Computed values

Compound & Space group & Case & Functional & Remark & Result & measured \\
\hline
Sb4O4SeTe & C2/m & - & optB88-vdW & - & calculated E$_g$ 0.00 eV & - \\
Li$_4$AuCuSb$_2$ & No. 160 & - & mBJ & - & orientationally averaged effective hole mass (harmonic average) 0.147 m_0 & - \\
VPdGe & P4/nmm & - & DFT (PBE) & - & calculated E$_g$ 0.00 eV & - \\
SnSSe & - & 2D sheet & DFT (PBE) & doubtful & E$_{vac}$ − E$_{CBM}$ 5.19 eV & - \\
ZrTi$_4$N$_5$ & No. 71 & at 6 GPa & r2SCAN+rVV10 & - & D(E) averaged from about 0.2 eV below to about 0.2 eV above E$_F$ 0.376 states/eV per atom & - \\
LiAlTe2 & I-42d & - & DFT (PBEsol) & - & atomic volume 29.5 Å³/atom & - \\
RbNiP3O9 & R3 & - & DFT (PBE) & - & largest single-site spin moment (m$_{max}$) 1.646 μ_B & - \\
HgGeS$_2$ & No. 187 & - & rev-vdW-DF2 & doubtful: the cell's symmetry or starting geometry may have kept it from a lower structure & density 5.101 g cm⁻³; average nearest-neighbor distance 2.477 Å; unit-cell parameter a 4.213 Å; c lattice constant 14.29 Å; ⟨d⟩ from the Ge site to its 3 NNs 2.485 Å & - \\
InGaB$_2$N$_4$ & No. 38 & - & DFT (PBEsol) & - & electron band mass 0.27 m_0 & - \\
ω-Hf & - & - & PBE+SOC & - & D(E) averaged from about 0.2 eV below to about 0.2 eV above E$_F$ 0.787 states/eV per atom; average v$_F$ 3.550 10⁵ m/s & - \\
NbN & No. 186 & - & HSEsol+SOC & - & calculated E$_g$ 0.00 eV & NbN (Fm-3m): band gap 0 eV (a metal, no gap) \\
Sb$_2$S$_3$ & No. 12 & at 2 GPa & PET-OMat-S+D3(BJ) (machine-learned potential) & - & atomic volume 22.3 Å³/atom & Sb2S3 (Pnma) at ambient pressure: volume 24.25 Å³/atom (173 K, diffraction) \\
ZrHfSi2 & Pmmm & - & DFT (PBE) & - & calculated E$_g$ 0.00 eV & - \\
TiNbV2N4 & P3m1 & -4.5% biaxial strain in the (0001) plane & WC & - & D(E) averaged from about 0.2 eV below to about 0.2 eV above E$_F$ 0.574 states/eV per atom & - \\
In$_2$Al$_3$BN$_6$ & No. 8 & at the lattice parameters of Ga$_2$Al$_3$BN$_6$ & DFT (PBE) & - & calculated smallest valence-to-conduction band gap at the same k-point 2.286 eV & - \\
GeSi$_5$ & No. 156 & biaxial ε$_∥$ = -2%, (0001) plane & Tersoff (force field) & - & elastic strain energy 10.97 meV/atom; average in-plane stress (tensile positive) -4.398 GPa & - \\
BVGe$_2$ & No. 160 & - & WC & not the ground state & D(E) averaged from about 0.2 eV below to about 0.2 eV above E$_F$ 0.731 states/eV per atom; average v$_F$ 3.129 10⁵ m/s; spin polarisation in the vicinity of the Fermi level 30.52 %; largest single-site spin moment (m$_{max}$) 3.026 μ_B & - \\
Pb$_4$NF$_4$Cl & No. 8 & at the lattice parameters of Sn$_4$NF$_4$Cl & HSE06@PBE & - & calculated E$_g$ 2.63 eV & - \\
2H-SiGe & - & - & DFT (r2SCAN) & - & polycrystalline shear modulus in the Voigt-Reuss-Hill approximation 63.90 GPa; E$_{Hill}$ 153.2 GPa; structural energy difference relative to the Imm2 form 20.13 meV/atom; Poisson's ratio (Voigt–Reuss–Hill average) 0.199; empirical-model Hv 9.649 GPa & - \\
Ta$_2$W$_3$Re & No. 35 & - & optB88-vdW & - & D(E) averaged from about 0.2 eV below to about 0.2 eV above E$_F$ 0.541 states/eV per atom & - \\
AsSbSTe$_2$ & No. 160 & at 1 GPa & PBE+D3(BJ) & - & volume strain ε$_V$ -2.265 % & - \\
MgY$_2$Se$_4$ & No. 187 & - & DFT-LDA & - & atomic volume 30.3 Å³/atom & - \\
SnSi$_3$Ge$_4$ & No. 215 & - & PBE+rVV10L & - & E$_f$ 0.07 eV per atom & - \\
Nb & No. 229 & biaxial ε$_∥$ = +2%, (001) plane & SevenNet-l3i5 (machine-learned potential) & - & atomic volume 18.6 Å³/atom & unstrained Nb (Im-3m): volume 18.56 Å³/atom (diffraction) \\
Pb$_4$SSe$_2$Te & No. 25 & - & HSEsol & - & calculated E$_g$ 0.52 eV & - \\
PtNi$_3$Ge$_4$ & No. 6 & - & DFT (PBEsol) & - & D(E) averaged from about 0.2 eV below to about 0.2 eV above E$_F$ 0.328 states/eV per atom & - \\
In2Ga3AlSb6 & Cm & +1.2% shear strain between [010] and [100] & DFT (r2SCAN) & doubtful: the gap is so narrow that the bands may be crossed or inverted & calculated smallest valence-to-conduction band gap at the same k-point 0.018 eV & - \\
Ca$_3$GaN$_3$ & No. 123 & - & DFT (PBEsol) & - & calculated E$_g$ 0.00 eV & - \\
NaAg$_4$Br$_5$ & No. 12 & - & GFN1-xTB (tight binding) & - & polycrystalline shear modulus in the Voigt-Reuss-Hill approximation 10.09 GPa; E$_{Hill}$ 28.16 GPa & - \\
TiTaAl$_6$ & No. 65 & biaxial ε$_∥$ = -3%, (010) plane & DFT (r2SCAN) & - & distance from Ti to its farthest first-shell neighbor 2.846 Å; lattice strain Δd/d$_0$ of the (010) planes 1.157 % & - \\
Co$_3$Ni$_2$Si$_{10}$ & No. 139 & - & SCAN & - & D(E) averaged from about 0.4 eV below to about 0.4 eV above E$_F$ 0.201 states/eV per atom & - \\
ZrTiN2I2 & Pmm2 & - & PET-OMAD-S+D3(BJ) (machine-learned potential) & - & atomic volume 20.7 Å³/atom & - \\